DFT results

| formula | space group | system | functional | remark | result | experimental value |
|---|---|---|---|---|---|---|
| ZnSn3O4 | Pmm2 | - | PBE0@PBE | - | computed minimum direct band gap 3.039 eV | - |
| Au | Fm-3m | - | RPBE | - | volume per atom 18.5 Å³/atom | volume = 16.96 Å³/atom (diffraction) |
| GeSb2Se4 | I-4m2 | - | r2SCAN | - | volume per atom 26.1 Å³/atom | - |
| TiTaNb2Ru4 | Amm2 | - | MACE-MPA-0 (machine-learned potential) | - | volume per atom 15.8 Å³/atom | - |
| WVTaN3 | Amm2 | - | PBEsol | - | electronic DOS in a window of about ±0.2 eV centered on the Fermi energy 0.401 states/eV per atom | - |
| InGaO3 | P6_3/mmc | - | PBE | - | volumetric mass density 6.450 g cm⁻³; average nearest-neighbor distance ⟨d_NN⟩ 2.015 Å; unit-cell parameter a 3.365 Å; cell parameter along the c axis 12.21 Å; mean Ga-site bond distance (CN = 5) 1.961 Å | a = 3.31, c = 12.039 Å (database record of J. Inorg. Nucl. Chem. 30) |
| delafossite TaAgN2 | R-3m | -0.5% biaxial strain in the (11-20) plane | PBE | - | harmonic mean of the directional hole effective masses 0.334 m_0; strain energy per atom 0.945 meV atom⁻¹; mean biaxial stress (tension positive) -2.084 GPa | - |
| HfZr4O10 | I4/mmm | - | MACE-MPA-0 (machine-learned potential) | - | volume per atom 11.3 Å³/atom | - |
| Si2GeO6 | C222 | +3% biaxial strain in the (100) plane, other dimensions held | PBE | - | computed energy band gap 3.92 eV | - |
| Ge3C | C2/m | - | SevenNet-0 (machine-learned potential) | - | volume per atom 17.4 Å³/atom | - |
| PtNi2Co | P2/m | on the lattice of CoNi2Cu | LDA | - | electronic DOS in a window of about ±0.2 eV centered on the Fermi energy 1.328 states/eV per atom; mean Fermi speed 2.764 10⁵ m/s; spin polarization near E_F -55.62 %; highest spin moment of any atom 1.429 Bohr magnetons | - |
| GeSiN2O | P21 | -0.75% biaxial strain in the (010) plane | PBEsol | - | strain energy per atom 1.324 meV atom⁻¹; mean biaxial stress (tension positive) -1.850 GPa | - |
| ZrHf2Se5Te | Cm | - | PBE+D3(BJ) | - | volume per atom 25.1 Å³/atom | - |
| Cu3Co | Cmmm | +3% biaxial strain in the (001) plane | MS2 | - | mean Fermi speed 5.983 10⁵ m/s; highest spin moment of any atom 1.856 Bohr magnetons | - |
| AlGaSc4As6 | P3m1 | - | MACE-MPA-0 (machine-learned potential) | - | bulk elastic modulus 60 GPa | - |
| GaB3N2P2 | P3m1 | - | rev-vdW-DF2 | - | E_form 0.12 eV/atom | - |
| SnSi3 | P-4m2 | - | PBEsol | - | volumetric mass density 3.627 g cm⁻³; average nearest-neighbor distance ⟨d_NN⟩ 2.432 Å; unit-cell parameter a 4.025 Å; cell parameter along the c axis 5.736 Å; mean Sn-site bond distance (CN = 4) 2.556 Å | - |
| AlCuSe2 | Amm2 | - | PET-MAD-S 1.6 (machine-learned potential) | doubtful: it includes the strain energy of another functional's geometry | E_form -0.41 eV/atom | - |
| SnInLiO4 | Pmc2_1 | - | MACE-MPA-0 (machine-learned potential) | - | E_form -1.72 eV/atom | - |
| GaCl2 | Pnna | - | PBEsol | - | volume per atom 26.5 Å³/atom | volume = 27.92 Å³/atom (diffraction) |
| GaBAs2 | R3m | at 6 GPa | PBE | - | volume per atom 17.7 Å³/atom | - |
| Fe2SSe | P4mm | - | r2SCAN | - | electronic DOS in a window of about ±0.2 eV centered on the Fermi energy 0.574 states/eV per atom; mean Fermi speed 2.896 10⁵ m/s | - |
| Ti2SrCaO6 | Amm2 | -3% biaxial strain in the (001) plane, other dimensions held | LDA | - | CBM effective mass 0.49 m_0 | - |
| ZrHf3S8 | Pmm2 | - | PBE | - | CBM effective mass 0.50 m_0 | - |